CAsF5N2OSe2 (space group P21/c) by r2SCAN+rVV10 (remark: doubtful) => hole mass (harmonic mean over directions) 4.965 m_e
Na5NpO6 (space group C2/m), +0.75% isotropic strain within the (100) plane by r2SCAN meta-GGA (remark: doubtful) => hole mass (harmonic mean over directions) 3.250 m_e
AgCdAsS4 (space group I-4) by DFT-LDA => hole mass (harmonic mean over directions) 0.879 m_e
Hf2PtNiGe2 (space group R3m) by DFT-LDA => hole mass (harmonic mean over directions) 0.569 m_e
ordered Ga0.5Al0.5P0.625As0.375 (space group Pmm2) by r2SCAN meta-GGA => hole mass (harmonic mean over directions) 0.269 m_e, median energy of the optical transitions 4.850 eV
C6H2Br2N2O (space group P212121) by BLYP+D3(BJ) (remark: doubtful) => hole mass (harmonic mean over directions) 6.364 m_e
C2H6Hg (space group P21/c), at 2 GPa by rVV10 (remark: doubtful) => hole mass (harmonic mean over directions) 1.607 m_e
MgHgZnTe3 (space group Imm2), [010], [001] shear strain component = +5.4% by vdW-DF-C09 => hole mass (harmonic mean over directions) 0.203 m_e
Zr2SnS6 (space group P-3m1), -2.4% isotropic strain within the (0001) plane by rev-vdW-DF2 => hole mass (harmonic mean over directions) 0.375 m_e, energy relative to the unstrained cell 13.61 meV/atom, mean in-plane stress, positive in tension -4.081 GPa
ordered K0.25Rb0.75LiTe (space group I4mm) by r2SCAN meta-GGA (remark: doubtful) => hole mass (harmonic mean over directions) 0.855 m_e
tetragonal CsAuBr3 perovskite (space group I4/mmm), -1.6% biaxial strain in the (001) plane by revTPSS => hole mass (harmonic mean over directions) 0.148 m_e, energy relative to the unstrained cell 2.399 meV/atom, mean in-plane stress, positive in tension -0.697 GPa
ordered Cd0.2Zn0.8O (space group Immm), +1.5% [010] uniaxial strain by DFT (PBEsol) (remark: doubtful: the gap is so narrow that the bands may be inverted) => hole mass (harmonic mean over directions) 1.052 m_e
2H-copper aluminum oxide by DFT-LDA (remark: doubtful) => hole mass (harmonic mean over directions) 6.358 m_e; vs experiment: CuAlO2 (delafossite 3R, R-3m): hole mass = 0.9 m_e (single crystal, in the basal plane, 300 K, ARPES)
C6H5N3OS (space group P21), at 6 GPa by r2SCAN+D3(BJ) (remark: doubtful) => hole mass (harmonic mean over directions) 2.831 m_e
LaFCl2 (space group R3m), +1.5% uniaxial strain along [1-100], other dimensions held by DFT-LDA => hole mass (harmonic mean over directions) 1.271 m_e
C10H4Cl2N2S (space group P-1), at 1.5 GPa by mTASK (remark: doubtful) => hole mass (harmonic mean over directions) 1.715 m_e